Computed values

## TiZnO<sub>3</sub> (Pm-3m), external pressure of 8 GPa
rigid-ion Morse (force field) results
remark: without LO-TO splitting
maximum zone-center phonon frequency (no LO-TO splitting): 836 cm^-1

## Al<sub>10</sub>TiNb (R-3)
TPSS results
DOS within ~0.4 eV of E<sub>F</sub>: 0.469 states/eV per atom

## LaPb2TaO6 (C2/m), +3% biaxial strain in the (001) plane, other dimensions held
PBEsol results
effective mass of electrons: 0.36 m₀

## ordered Ge<sub>1.5</sub>Si<sub>1.5</sub>N<sub>4</sub> (P-6), (0001) biaxial strain, ε = +2%
GLLB-SC results
computed E<sub>gap</sub>: 4.51 eV

## beta-quartz SiO<sub>2</sub>, (0001) biaxial strain, ε = +2.4%
non-SCC DFTB (tight binding) results
volume per atom: 13.2 Å³/atom
observed: unstrained SiO2 (P6222): volume = 13.23 Å³/atom (diffraction)

## cuprite Cu<sub>2</sub>O
PBEsol+D3(BJ) results
lowest zone-center optical phonon frequency (negative if imaginary): 59.29 cm^-1

## Cs2FBr (P4/mmm)
PBE results
formation energy: -2.15 eV per atom

## HfGe<sub>2</sub>SiO<sub>8</sub> (C2/m)
SCAN results
remark: doubtful: it includes the strain energy of another functional's geometry
formation energy: -2.57 eV per atom